First-principles data

Ge9C (space group R3m), uniaxially strained by -0.8% along [0001] by r²SCAN → lowest zone-centre optic mode frequency (negative when imaginary) 50.97 cm-1
Zn6SSe4Te (space group P3m1) by r²SCAN → E_f -0.79 eV per atom
tetragonal PtS, [110], [001] shear strain component = +2.25% by BEEF-vdW → lowest zone-centre optic mode frequency (negative when imaginary) 100.5 cm-1
Al2Ga2PSb3 (space group Pmm2) by HSE → computed bandgap 0.82 eV
RbKAuAs (space group Ama2) by HSE → computed Eg (direct) 1.612 eV
BiBaO2I (space group I4mm) by MACE-MPA-0 (machine-learned potential) → single-crystal elastic constant C11 96.01 GPa, single-crystal elastic constant C12 35.55 GPa, single-crystal elastic constant C13 33.91 GPa, single-crystal elastic constant C33 73.65 GPa, single-crystal elastic constant C44 -27.32 GPa
BiLaO2Se (space group P21/m), uniaxially strained by +1.5% along [001] by r2SCAN+D3(BJ) → average high-frequency dielectric constant 6.519, static refractive index n(0) averaged over directions 2.553
ZrNaPO5 (space group C2/c) by HSE06+BSE → binding energy of the first direct exciton 1.642 eV, lowest bright exciton energy 4.626 eV, refractive index at 589 nm including excitonic effects 1.865
Ga8P7As (space group F-43m) by GGA-PBEsol (remark: without LO-TO splitting) → top zone-centre optical mode 360 cm-1
SrKCO3F (space group P-6m2), biaxial ε∥ = -2%, (0001) plane by r²SCAN → computed bandgap 4.76 eV; vs experiment: unstrained SrKCO3F (P-6m2): optical gap 6.36 eV (single crystal, UV transmission cut-off wavelength)
CoNi3Nb2 (space group R-3m), under 10 GPa pressure by DFT-LDA → volume 11.7 Å³/atom
O (space group Cmcm) by HSE06+D3 → computed Eg (direct) 2.277 eV
Ti3Zr3Ge2Si (space group P-62m) by r²SCAN → E_f -0.86 eV per atom
GaSrH5 (space group P21), lattice parameters set to BaGaH5 values by GGA-PBEsol → static relative permittivity 16.0
ordered SrBr0.25Cl1.75 (space group Pm) by PET-OMAD-S+D3(BJ) (machine-learned potential) → shear sound speed (polycrystalline) 1.814 km s⁻¹, Debye temperature from elastic wave velocities 198.1 K
CoCeGe3 (space group I4mm), uniaxial [100] strain of +1%, laterally clamped by HSE → DOS within ~0.2 eV of EF 0.410 states/eV per atom, energy relative to the unstrained structure 0.800 meV/atom, axial stress under uniaxial loading (tensile positive) 1.724 GPa